Calculated properties

We ran r²SCAN+U on Mg3Co3As4O16 [P21/c, #14] and found that its largest atomic moment is 2.56 μB, its magnetisation is 0.00 T and its lead of parallel spins over the best other order is -6 meV per magnetic atom.
When Al4Ag2AsPS4 [Pmc21, #26] (carriers: holes) is calculated with HSE06 with spin-orbit coupling where it matters, at 300 K, the density-of-states mass of the holes in HSE06 is 1.17 mₑ.
We ran the study of adsorption in HSE06+D4 (starting from r²SCAN's structures) on a Ta2Ge2C(0001) slab [P63/mmc, #194] (slab: large) and found that its adsorption energy of O by HSE06+D4 is 0.06 eV.
We ran r²SCAN on NiAuSn8 [C222] and found that its bulk modulus is 61 GPa.
When Fe on Co's site in half-Heusler HfCoSb [F-43m] is calculated with the study of a defect (r²SCAN, against HSE06's band edges), the defect's formation energy in mid-gap, under the growth that favours it is 0.24 eV.
When KBa2ReO6 [P21/c] is calculated with r²SCAN, the magnetic moment is 0.00 μB/atom.
We ran an optimally tuned hybrid (PBE-based) on TlAsO3 [R-3] and found that its tuned share of exact exchange at short range is 48.4 % and its spread of the Wannier function that it's tuned on is 2.46 Å².
We ran r²SCAN on Y3AsSe3 [I4132] and found that its volume is 27.8 Å³/atom.
We ran r²SCAN on Ca7Mg2Te4Se5 [Imm2] and found that its static permittivity that screens a point charge is 14.7.
We ran GGA-PBEsol on ZrSb2 [I4/mcm, #140] and found that its formation energy is -0.61 eV/atom.
We ran vdW-DF-cx on Sr3Na12Rb2Te10 [R-3m, #166] and found that its volume is 34.8 Å³/atom.
When YAsS [Cmce, #64] is calculated with r²SCAN+rVV10, the magnetic moment is 0.00 μB/atom.
We ran r²SCAN+rVV10 on SrSeO3 [Pnma, #62] and found that its shear modulus is 33 GPa and its Young's modulus is 83 GPa.
When Zn5Cu7Ni14RbTe2 [P4mm, #99] is calculated with r²SCAN, the bulk modulus is 91 GPa.
In the lab, GeO2 (phase not stated) shows a density of 4.28 g/cm³. In the lab, GeO2 (rutile, P42/mnm) shows a band gap of 4.68 eV and a band gap of 4.68 eV (10 K, optical absorption). When alpha-PbO2-type GeO2 is calculated with r²SCANh, the calculated least direct gap is 3.94 eV, the calculated band gap with spin-orbit coupling is 3.94 eV, the density is 6.42 g/cm³ and the energy above competing phases is 37 meV/atom.
We ran r²SCAN+rVV10 on CsGaSe3 [R-3] and found that its formation energy is -0.89 eV/atom.
When VNiKO4 [R-3, #148] is calculated with r²SCAN+U, the shear modulus is 28 GPa and the Young's modulus is 74 GPa.
We ran r²SCAN on B7AsP6 [R3, #146] and found that its volume is 11.9 Å³/atom.
We ran rev-vdW-DF2 on CaTl2Se2 [Ibam, #72] and found that its magnetic moment is 0.00 μB/atom.
We ran r²SCAN+rVV10 on ordered Ta0.5Nb0.5S2 [Pm, #6] and found that its shear modulus is 32 GPa and its Young's modulus is 80 GPa.
When Ti5Li11O16 [P-1, #2] is calculated with r²SCAN, the density is 3.35 g/cm³.
We ran r²SCAN on an ordered Mg0.75Zn0.25O(010) slab [Cmmm, #65] and found that its surface energy is 1.02 J/m2.
When Ga5Zn4CsTe3Se9 [P1, #1] is calculated with derived from HSE06, and from the study of doping limits (r²SCAN+rVV10, against HSE06's band edges), the span between the two doping limits is 0.81 eV.
We ran G₀W₀@r²SCAN on TiAlPN4 [R3, #146] (start: r²SCAN) and found that its least direct gap by G0W0 from r2SCAN is 3.69 eV and its excess of the least direct gap over the band gap by G0W0 from r2SCAN is 0.08 eV.
We ran r²SCAN on ZrCuGe2 [P4/nmm] and found that its calculated band gap is 0.00 eV.
When a SnCaTe2(114) slab [P4/mmm, #123] is calculated with r²SCAN+rVV10, the surface energy is 0.49 J/m2.
When pyrochlore Ce2La2O7 is calculated with r²SCAN, the calculated least direct gap is 2.52 eV.
When Mo2HfMnZn2Ba6O18 [Immm, #71] is calculated with r²SCAN, the bulk modulus is 142 GPa.
When a hexagonal RhB(10-11) slab is calculated with r²SCAN+rVV10, the surface energy is 2.39 J/m2.
We ran r²SCAN+rVV10 on Cu2Ba3O [P-6m2, #187] and found that its formation energy is -0.84 eV/atom.
When an ordered Cs1.5K0.5TeO3(0001) slab [P-3m1, #164] is calculated with band alignment (HSE06, as a correction to r²SCAN+rVV10) (remark: about 0.5 eV more on a face of like energy), the limiting barrier from silicon by HSE06 is -0.86 eV and the barrier for holes from silicon by HSE06 at the most stable face is -0.86 eV.
We ran HSE06 on CeIn5(BO3)6 [P-3] and found that its calculated band gap with spin-orbit coupling is 2.59 eV.